Simulation summary

trigonal calcium aluminum arsenide CaAlAs (P3m1); PBE+D3(BJ) (remark: doubtful: it includes the strain energy of another functional's geometry); formation energy -0.61 eV per atom
trigonal Nb-W-Mo compound NbWMo (P3m1), Ti_{Nb}, sublattice concentration 1/9; GGA-PBEsol; substitution energy -0.14 eV
monoclinic ordered Sn0.25Ge0.75O2 (P2); r2SCAN+rVV10 (remark: doubtful: it includes the strain energy of another functional's geometry); formation energy -1.91 eV per atom
orthorhombic ordered Mg0.125Zn0.875O (Amm2), V_{O} (q = 0) (site 1 of 5), 32-atom simulation cell, with respect to the elemental phases; GGA-PBEsol; formation energy 3.79 eV
trigonal Mg3STe2(11-20) surface (P3m1), 10.9 Å thick; GGA-PBEsol; ionization potential 5.70 eV
orthorhombic tantalum niobium silicide Ta2NbSi6(001) surface (C222), 19.8 Å thick; r²SCAN (remark: doubtful: it includes the strain energy of another functional's geometry); surface energy 2.56 J/m²
monoclinic Ta4CN (P21/m); GGA-PBEsol; density of states within about 0.4 eV of the Fermi level 0.357 states/eV per atom
tetragonal ordered ZnSe0.5Te0.25S0.25 (I-42m), Se_{S} (q = 0), calculated in a cell of 32 atoms; r²SCAN; mean outward shift of the defect site's first shell of neighbours 0.087 Å; largest shift of a host atom 0.088 Å
fct iron platinum(110) surface, 5.7 Å thick; MEAM (force field); surface energy 2.76 J/m²
monoclinic iron nickel silicide FeNiSi2(100) surface (P21), 4.5 Å thick; GGA-PBE (remark: doubtful); mean distance to the nearest neighbour 2.291 Å; distance between the film's outermost nuclei 2.752 Å; shortest distance between two atoms 2.265 Å
orthorhombic Si5Ge2CSn2 (Imm2); PET-MAD-S 1.6 (machine-learned potential); shear modulus (Hill average) 45.92 GPa; Young's modulus (Hill average) 116.0 GPa; highest zone-centre vibration of the computed cell 513.2 cm⁻¹
hexagonal Ni2SbTe2 (P63/mmc); rev-vdW-DF2; density of states within about 0.2 eV of the Fermi level 0.513 states/eV per atom
HfZr3O8 (Pmm2), Ti substituting for Zr (site 2 of 2), 1 in 6; RPBE (remark: doubtful: it includes the strain energy of another functional's geometry); substitution energy 1.22 eV
2H-tungsten telluride (P63/mmc), atomically thin sheet, layer count 3; HSE; electron affinity 3.60 eV
monoclinic ordered Ga1.5Al0.5O3 (Cm), N_{O} (site 3 of 6), 16.7% N substitution; r²SCAN; theoretical gap between filled and empty levels 0.000 eV
orthorhombic barium dichloride(001) surface (Pnma), 9.4 Å thick; r²SCAN; ionization potential 7.17 eV
La5YTa2O14 (C2/m); r²SCAN; formation energy -3.69 eV per atom
RbLaCl4 (R-3m), (11-20) surface, 10.2 Å film; GGA-PBE; surface energy 0.12 J/m²
monoclinic BiSbSeTe2 (C2/m), atomically thin sheet, 1 ML; LDA; electron affinity 4.42 eV
tetragonal barium calcium rhenium sulfide Ba2CaReS6 (I4/m); GGA-PBE; volume 25.3 Å³ per atom
trigonal vanadium tantalum niobium carbide VTaNbC3 (P3m1); r²SCAN; lattice constant a 3.107 Å; lattice constant c 7.529 Å
marcasite iron ditelluride (Pnnm); GGA-PBEsol; lattice constant a 5.173 Å; lattice constant b 6.161 Å; lattice constant c 3.835 Å; density 8.453 g/cm³; mean distance to the nearest neighbour 2.515 Å; shortest distance between two atoms 2.515 Å [observed: a = 5.29, b = 6.27, c = 3.86 Å (on the paper's own axes), density 8.094 g/cm³ (frohbergite, X-ray)]
Hf2ZrTiO8 (P-42m), neutral Ti interstitial, 24-atom cell; PW91; theoretical widest gap near the Fermi level 2.369 eV; theoretical gap between filled and empty levels 0.712 eV
TiSSe (R3m), sheet, 3 layers; r²SCAN (remark: doubtful: the smearing may have much effect on the result); electron affinity 5.99 eV
trigonal HgZn2SeTe2 (P3m1), Te_{Hg} (q = 0), calculated in a cell of 24 atoms; GGA-PBEsol (remark: doubtful: the moment doesn't fit the electron count, so bands are partly filled on this k-mesh); net spin moment of the cell 1.889 μB; largest spin moment on one atom 0.360 μB
trigonal gallium aluminum arsenide Ga5AlAs6 (P3m1), Al_{As} (q = 0) (site 5 of 6), 36-atom simulation cell, with respect to the elemental phases; MACE-MPA-0 (machine-learned potential); formation energy 1.90 eV
orthorhombic SiC (carborundum) (Cmc21), P_{C} (site 1 of 2), biaxial ε_∥ = +2% on (11-20), doping level 1/16; PBE+D3; theoretical widest gap near the Fermi level 1.067 eV; theoretical gap between filled and empty levels 0.000 eV [observed: undoped SiC (6H, P63mc): band gap 3.03 eV (300 K)]
monoclinic ordered In0.25Ga0.25Al0.5N (Pm), Sn_{Ga}, sublattice concentration 1/4; GGA-PBEsol; substitution energy 2.40 eV
SrBaPbF6 (P3m1); GGA-PBEsol; mean electronic relative permittivity 2.689; long-wavelength refractive index (mean over directions) 1.640; birefringence (extraordinary less ordinary index) -0.018
monoclinic ruthenium cobalt silicide RuCoSi2(100) surface (P21), 13.8 Å thick; GGA-PBE; work function 4.44 eV
monoclinic AlBN2 (Pm), V_{Al} (q = 0), calculated in a cell of 32 atoms; GGA-PBEsol; theoretical widest gap near the Fermi level 1.066 eV; theoretical gap between filled and empty levels 0.172 eV
rhombohedral ordered GaAs0.5Sb0.5 (R3m); r2SCAN+D3(BJ)-ATM; density of states within about 0.4 eV of the Fermi level 0.025 states/eV per atom